First-principles data

Within GFN1-xTB (tight binding), InAl3As2P2 [P3m1] is found to have a V/N of 23 Å³/atom. Sn$_{3}$GeTe$_{4}$ [Cmmm, #65] was studied in r2SCAN, where its V/N equals 31 Å³/atom. Bi2Te3-type In$_{2}$Te$_{3}$ was studied in rVV10, where its V/N equals 32 Å³/atom. Experiment gives In2Te3 (F-43m) a volume of 35.18 Å³/atom (diffraction). Within r2SCAN+D3(BJ), Sc$_{2}$S$_{3}$ [Fddd, #70] (at a pressure of 0.5 GPa) is found to have a V/N of 21 Å³/atom. Ti$_{2}$WCr$_{3}$C$_{6}$ [C2/m, #12] (uniaxially strained by -3% along [010]) was studied in PBEsol, where its V/N equals 9 Å³/atom. Au$_{2}$Rh$_{3}$IrLa$_{4}$ [Cm, #8] was studied in PBEsol, where its V/N equals 22 Å³/atom. Within PBEsol, GaPt$_{5}$As [P4/mmm, #123] is found to have a V/N of 16 Å³/atom. Within HSE06, MoLi$_{3}$O$_{3}$F$_{3}$ [R3, #146] is found to have a V/N of 10 Å³/atom.